Calculated properties

β-gallium selenide, two-dimensional (2D) nanosheet, 2L by PBE+D3(BJ) => mean nearest-neighbour (NN) spacing 2.461 angstrom, out-of-plane distance between the outermost atoms 12.80 angstrom, average interlayer distance d 7.988 angstrom
anatase-type ZrO2 (I41/amd), (001) surface, 8.1 Å film by PBEsol => calculated direct band gap 3.318 eV [experimental value: bulk ZrO2 (monoclinic, P21/c): smallest direct gap = 5.3 eV (electron energy loss spectroscopy)]